Calculated properties

CoNi2CuAl4 [Pmmm] | GGA-PBEsol | wavenumber of the lowest-lying optical phonon at the Brillouin zone centre (negative if imaginary): 109.9 1/cm | electron-phonon coupling strength λ: 0.304 | conduction-electron mean free path at 300 K: 11.48 nm
triclinic Zr4W [P-1] | GGA-PBEsol | V/N: 21 Å^3/atom
tetragonal TiMnAlGa [I4/mmm] | PBEsol+SOC | magnetic moment per atom: 0.6 μB per atom
hexagonal AgCuAl2O4 [P-6m2], -3.6% biaxial strain parallel to (0001) | PBEsol+D3(BJ) | calculated band gap: 0.9 eV
ZrTiVN3 [P312] | PET-OMat-S (machine-learned potential) | compression modulus: 244 GPa
orthorhombic ScNi4Al [Cmmm] | MACE-MPA-0 (machine-learned potential) | compression modulus: 147 GPa
hexagonal LuNi3Cu2 [P6/mmm] | N12 | V/N: 13 Å^3/atom
tetragonal Au2AgZn [P4/mmm] | HISS (remark: without LO-TO splitting) | maximum zone-center phonon frequency (no LO-TO splitting): 169 1/cm
tetragonal AgZn2BO4 [I-42m] | HSE | calculated lowest direct band-gap energy E_dir: 3.093 eV
orthorhombic CdPb2SSe2 [Cmc21] | r²SCAN | ε∞ (isotropic average): 10.77 | static refractive index n(0) averaged over directions: 3.282
Pd3In [P63/mmc] | r²SCAN | ab-plane electron-phonon resistivity at 300 K: 14.58 μΩ·cm | ρph(300 K) along c: 10.30 μΩ·cm | electron-phonon coupling strength λ: 0.177 | conduction-electron mean free path at 300 K: 14.39 nm
tetragonal MgLa2Y [I-4m2] | HISS (remark: without LO-TO splitting) | maximum zone-center phonon frequency (no LO-TO splitting): 181 1/cm
trigonal TaNbSi2C4 [P3m1], (10-10)-plane biaxial strain: -4.5%, cell clamped out of plane | r²SCAN (remark: without LO-TO splitting) | maximum zone-center phonon frequency (no LO-TO splitting): 850 1/cm
orthorhombic TaVIr2O8 [Immm], -0.5% biaxial strain parallel to (001) | HSE | density of states within about 0.4 eV of the Fermi energy: 0.117 states/eV per atom | largest local spin magnetic moment μ_spin: 1.055 Bohr magnetons | energy difference ΔE with respect to the unstrained lattice: 1.238 meV/atom | mean in-plane stress (negative in compression): -3.761 GPa
tetragonal AlAs [P42/mnm] | r²SCAN (remark: without LO-TO splitting) | maximum zone-center phonon frequency (no LO-TO splitting): 379 1/cm [experimental value: AlAs (zinc blende, F-43m): highest zone-centre phonon 363 cm⁻¹ (Raman)]
tetragonal TiCu2Al [P4/mmm] | r²SCAN+rVV10 | V/N: 14 Å^3/atom [experimental value: TiCu2Al (Fm-3m): volume 13.66 Å³/atom (diffraction)]
r-BN [R3m] | r²SCAN+rVV10 | lattice constant a: 2.502 Å | length of lattice vector c: 9.680 Å | mass density: 2.356 g cm⁻³ | mean nearest-neighbour distance: 1.445 Å | min. B–1NN distance: 1.445 Å | d_max from B to its first coordination shell: 1.445 Å [experimental value: a = 2.504, c = 10.01 Å (rhombohedral, hexagonal axes), density 2.25 g/cm³ (rhombohedral)]
trigonal PbGe8Si3 [P3m1], pressurized to 4 GPa | PET-OMAD-S (machine-learned potential) | wavenumber of the lowest-lying optical phonon at the Brillouin zone centre (negative if imaginary): 23.97 1/cm
rutile GeO2 [P42/mnm], +3% shear strain between [001] and [110] | rigid-ion Morse (force field) | wavenumber of the lowest-lying optical phonon at the Brillouin zone centre (negative if imaginary): 212.8 1/cm
BaSrCu2Zn2 [P-3m1] | PET-OMAD-S (machine-learned potential) | wavenumber of the lowest-lying optical phonon at the Brillouin zone centre (negative if imaginary): 56.79 1/cm
monoclinic Rb2Zn2OSeS [Cm] | GAM | ε(0): 12
tetragonal Lu3RhNi2 [P4/mmm] | GGA-PBEsol | density of states within about 0.4 eV of the Fermi energy: 0.582 states/eV per atom
tetragonal Y2TiRh3 [P4/mmm], at the lattice parameters of Sc2TiRh3 | r²SCAN | mean nearest-neighbour distance: 2.705 Å | Y-site bond length averaged over the 14 nearest neighbours: 2.978 Å
Ba2MgInZn2Ga4 [C222] | r²SCAN | d_max from Ba to its first coordination shell: 3.643 Å
monoclinic NbS2 [C2/m] | r²SCAN+D3(BJ) | V/N: 19 Å^3/atom
orthorhombic MgCd4SeTe4 [Imm2] | LDA (remark: doubtful: it includes the strain energy of another functional's geometry) | formation energy from the elements: -0.5 eV/atom
rhombohedral Ga2Al3P2Bi3 [R3m] | PET-MAD-S 1.6 (machine-learned potential) | formation energy from the elements: -0.2 eV/atom
tetragonal Zr2PdAuCu2In2 [P-4m2] | AM05 | calculated band gap: 0.0 eV
scheelite ZrGeO4 | LDA | V/N: 10 Å^3/atom [experimental value: volume 10.41 Å³/atom (diffraction)]
trigonal AuCdAs [P3m1] | r²SCAN | wavenumber of the lowest-lying optical phonon at the Brillouin zone centre (negative if imaginary): 85.33 1/cm
Sc2HfAg [P4/mmm] | HSE | wavenumber of the lowest-lying optical phonon at the Brillouin zone centre (negative if imaginary): 87.91 1/cm
trigonal Ca2GeSe3 [P-3m1] | OFR2 | reciprocal of the direction-averaged inverse hole effective mass: 0.637 mₑ